{"formula": "ordered Sn0.2Si0.3Ge0.5", "sg": "I-4m2", "case": "-2.4% uniaxial strain parallel to [110]", "xc": "SevenNet-l3i5 (machine-learned potential)", "E_strained − E_unstrained [meV atom⁻¹]": 2.813, "stress along the uniaxial loading direction (positive for tension) [GPa]": -1.486}
{"formula": "VSi2 (vanadium disilicide)", "sg": "Cmcm", "case": "fixed TiSi2 cell", "xc": "WC", "N(E) within ~0.2 eV of E_F [states/eV per atom]": 0.618}
{"formula": "AgGaSSe", "case": "sheet", "xc": "DFT-LDA", "N(E) within ~0.2 eV of E_F [states/eV per atom]": 0.636}
{"formula": "HfCl3 (hafnium trichloride)", "sg": "P63/mcm", "case": "at 1.5 GPa", "xc": "revTPSS", "remark": "doubtful", "N(E) within ~0.2 eV of E_F [states/eV per atom]": 0.348}
{"formula": "SiO2 (silica)", "sg": "P6222", "xc": "LAK", "volume [Å^3/atom]": 13.6, "observed": "volume = 13.23 Å³/atom (diffraction)"}
{"formula": "CaS", "sg": "P63/mmc", "xc": "HSE", "computed band gap E_g [eV]": 3.91, "observed": "CaS (NaCl type, Fm-3m): band gap = 4.43 eV (single crystal, 2 K, indirect, X conduction band to Γ valence band)"}
{"formula": "TaScK4Cl12", "sg": "R-3m", "xc": "HSE", "computed band gap E_g [eV]": 2.77}
{"formula": "GaTe (gallium telluride)", "case": "atomically thin sheet", "xc": "GGA-PBEsol", "remark": "without LO-TO splitting", "highest-frequency Γ mode without LO–TO splitting [cm-1]": 289}
{"formula": "CdGe2Cl6", "sg": "P-3m1", "xc": "DFT-LDA", "computed band gap E_g [eV]": 2.37}
{"formula": "ordered Ga0.5Al0.5N", "sg": "P3m1", "case": "+1% uniaxial strain parallel to [1-100]", "xc": "PET-MAD-S 1.6 (machine-learned potential)", "E_strained − E_unstrained [meV atom⁻¹]": 0.963, "stress along the uniaxial loading direction (positive for tension) [GPa]": 2.970}
{"formula": "ordered Sn1.5Ge1.5N4", "sg": "P-6", "case": "+3% (0001) biaxial strain, out-of-plane dimension fixed", "xc": "r²SCAN", "computed minimum direct energy gap [eV]": 0.406}
{"formula": "AlInPAs", "sg": "Pmm2", "case": "fixed InGaPAs cell", "xc": "GGA-PBEsol", "B_0 [GPa]": 71}
{"formula": "LaYO3 (lanthanum yttrium oxide)", "sg": "P3m1", "case": "(10-10)-plane biaxial strain: -0.5%", "xc": "GGA-PBEsol", "computed minimum direct energy gap [eV]": 4.331}
{"formula": "Ga4Hf", "sg": "Im-3m", "xc": "PET-OMat-S (machine-learned potential)", "Voigt-Reuss-Hill Poisson ratio ν_VRH": 0.328}
{"formula": "PbSiAs2", "sg": "R3m", "xc": "GGA-PBE", "volume [Å^3/atom]": 28.8}
{"formula": "orthorhombic stannous fluoride", "case": "-2% uniaxial strain parallel to [100]", "xc": "rev-vdW-DF2", "volume [Å^3/atom]": 17.1, "observed": "unstrained SnF2 (P212121): volume = 18.11 Å³/atom (diffraction)"}
{"formula": "ordered Ga0.5Al0.5P", "sg": "P3m1", "xc": "DFT-LDA", "volume [Å^3/atom]": 19.9}
{"formula": "WCr", "sg": "Cmmm", "xc": "GGA-PBE", "ρ [g/cm3]": 13.90, "nearest-neighbor distance averaged over all atoms [angstrom]": 2.605, "unit-cell parameter a [angstrom]": 3.060, "b-axis lattice constant [angstrom]": 4.368, "lattice constant c [angstrom]": 4.215, "average distance from the Cr site to its 8 nearest neighbors [angstrom]": 2.636}
{"formula": "Ga2MoSc", "sg": "Pmm2", "case": "+2% (001) biaxial strain, out-of-plane dimension fixed", "xc": "SCAN", "N(E) within ~0.2 eV of E_F [states/eV per atom]": 0.611, "average v_F [10⁵ m/s]": 3.316, "E_strained − E_unstrained [meV atom⁻¹]": 11.89, "mean in-plane stress σ_∥ (positive = tensile) [GPa]": 5.313}
{"formula": "K2LiLuCl6", "sg": "R-3m", "xc": "r2SCAN+rVV10", "reciprocal of the direction-averaged inverse hole effective mass [m₀]": 1.604}
{"formula": "HfGeSi2O8", "sg": "Imm2", "case": "at 10 GPa", "xc": "GGA-PBEsol", "volume [Å^3/atom]": 9.2}
{"formula": "Cu3TiO4", "sg": "P2/m", "xc": "r²SCAN", "magnetic moment per atom [μB per atom]": 0.12}
{"formula": "ordered Mg0.75Zn0.25O", "sg": "Pm-3m", "xc": "HSE", "computed band gap E_g [eV]": 3.96}
{"formula": "Heusler MnRu2Si", "sg": "Fm-3m", "xc": "GGA-PBEsol", "unit-cell parameter a [angstrom]": 5.847, "ρ [g/cm3]": 9.476, "nearest-neighbor distance averaged over all atoms [angstrom]": 2.532, "shortest Si–neighbor distance in the first coordination shell [angstrom]": 2.532, "longest Si bond length in the first coordination shell [angstrom]": 2.532, "observed": "a = 5.887 Å (L21, 298 K)"}